emplectite (CuBiS2), (013) surface / r²SCAN+D4 / E_surf 0.46 J/m²
C16 NiZr2 (space group I4/mcm), (112) surface, spin-restricted / DFT-r2SCAN / workfunction 3.60 eV
SnSi9 (space group Cc), (110) surface / DFT-r2SCAN / E_surf 1.32 J/m²
tetragonal InKTe2 (space group I4/mcm) / r²SCAN+rVV10 / mean atomic volume 34.0 Å³ per atom; vs observed: volume 33.78 Å³/atom (296 K, diffraction)
monoclinic SnZn2O2 (space group P2/m) / r²SCAN+rVV10 / theoretical band gap 0.00 eV
TlInCl2 (space group P213), (221) surface / r²SCAN+rVV10 / E_surf 0.29 J/m²
tetragonal Ta4C5 (space group I4/m) / DFT-r2SCAN / crystallographic density Dx 12.02 g/cm³ / E_compound − E_competing phases 386 meV per atom / atomization energy per atom 7.99 eV per atom / density of states at the Fermi level 0.27 per eV per atom
cubic Ni3Sm3Sb4 (space group I-43d), (100) surface, spin-restricted / DFT-r2SCAN / E_surf 1.10 J/m²
triclinic V7SiO20 (space group P-1), (100) surface, on: anion / r²SCAN+U / H adsorption energy at an anion site -3.05 eV
monoclinic Be2ZnTe3 (space group Cc) / r²SCANh / formation energy per atom -0.53 eV per atom
Rh2Ti3Se7S (space group Cm) / DFT-r2SCAN / maximum local moment m_max 0.70 μ_B / Js 0.00 T / energy advantage of parallel spin alignment over the best alternative arrangement -2 meV per magnetic atom
Co4GeP3 (space group P21/m), (100) surface / RPBE / H adsorption energy (RPBE) -0.16 eV
rhombohedral NbCrCoNiO6 (space group R-3) / r²SCAN+rVV10 / crystallographic density Dx 5.80 g/cm³ / E_compound − E_competing phases 49 meV per atom / atomization energy per atom 5.87 eV per atom
trigonal Sn2LiF9 (space group P-3c1) / DFT-r2SCAN / energy gain upon hole self-trapping 1.66 eV / STH level depth 3.85 eV / hole polaron hopping barrier 0.11 eV
triclinic Ta32BeSr7O88 (space group P1) / DFT-r2SCAN / crystallographic density Dx 7.74 g/cm³ / E_compound − E_competing phases 15 meV per atom / atomization energy per atom 7.26 eV per atom
Ti5Al3N3 (space group P3m1), compare: mixture / RPBE against the same mixture relaxed again / RPBE formation energy with respect to the mixture of competing phases 50 meV per atom
trigonal BaSe3S4 (space group P3) / r²SCAN+rVV10 / compression modulus 18 GPa
nepheline (NaAlSiO4) (space group P63) / DFT-r2SCAN / magnetization M 0.00 μB/atom
orthorhombic Zr8Ge8Sb2AsTe5 (space group Pmm2) / DFT-r2SCAN / formation energy per atom -0.81 eV per atom
monoclinic CdMg2Se3 (space group Cc) / r²SCAN+rVV10 / mean atomic volume 26.8 Å³ per atom
tetragonal AlZn2CuTe4 (space group I-42m) / DFT-HSE06 / theoretical minimum direct energy gap 2.19 eV
cubic Pt16Mg7Ca6 (space group Fm-3m) / DFT-r2SCAN / mean atomic volume 18.3 Å³ per atom
monoclinic OsRu3GeSi3 (space group P21), (100) surface / DFT-r2SCAN / E_surf 1.97 J/m²
orthorhombic CaHfP2O8 (space group Pnma) / r²SCAN+U ΔSCF, scaled to measurement / estimated energy of the first Ce³⁺ 4f–5d absorption band 3.83 eV